As measured, HfTiO4 (Pbcn) has a density of 7.21 g/cm³. HfTiO4 (space group P21/m) was studied in PBE, where its ρ equals 6.772 g/cc, its average nearest-neighbor distance equals 1.912 Å, its unit-cell edge length a equals 6.078 Å, its b-axis length equals 3.637 Å, its c-axis length equals 6.939 Å and its lattice angle β of the conventional cell equals 111.8 degrees.
ZnSn3Te4 (space group Pm-3m) was studied in SevenNet-0 (machine-learned potential), where its polycrystalline longitudinal elastic wave velocity v_l equals 3.041 km/s, its aggregate shear-wave velocity V_S equals 1.592 km/s and its Debye temperature from elastic constants equals 169.7 K.
Hf3ZrN2 (space group Amm2) (at 10 GPa) was studied in r2SCAN, where its mean density of states in a window of roughly ±0.2 eV centred on E_F equals 0.388 states/eV per atom.
CsW2N6 (space group Fd-3m) was studied in PET-MAD-S 1.6 (machine-learned potential) (remark: without LO-TO splitting), where its maximum zone-center phonon frequency (no LO-TO splitting) equals 804 cm^-1.
Within PBE, TiSi2O6 (space group C222) (-3% biaxial strain in the (001) plane, other dimensions held) is found to have a strain energy of 21.48 meV per atom and a mean in-plane stress (negative in compression) of -7.036 GPa.
When InP (F-43m) is measured, the shear modulus is 33 GPa and the Young's modulus is 89 GPa. When InP (P63mc) is measured, the hole mass is 0.81 m_e (nanostructure, along c, magneto-photoluminescence up to 29 T). wurtzite InP was studied in r2SCAN, where its hole effective mass (harmonic mean over directions) equals 0.208 mₑ, its G_Hill equals 34.25 GPa, its polycrystalline Young's modulus (Hill) equals 87.94 GPa, its single-crystal elastic constant C11 equals 117.2 GPa and its single-crystal elastic constant C12 equals 48.82 GPa.
Measurements on Sb2Se2Te (R3m) find a = 4.112, c = 29.495 Å (diffraction). Within PBE+D3(BJ), Sb2Se2Te (space group R3m) is found to have a ρ of 6.311 g/cc, an average nearest-neighbor distance of 2.909 Å, a unit-cell edge length a of 4.110 Å, a c-axis length of 28.55 Å and a Sb-site bond length averaged over the 6 nearest neighbours of 2.942 Å.
In the lab, MnCr2O4 (Fd-3m) shows a saturation moment per atom of 0.171 μB (spinel). manganochromite (MnCr2O4) was studied in MS2, where its net spin moment equals 0.1 μB per atom.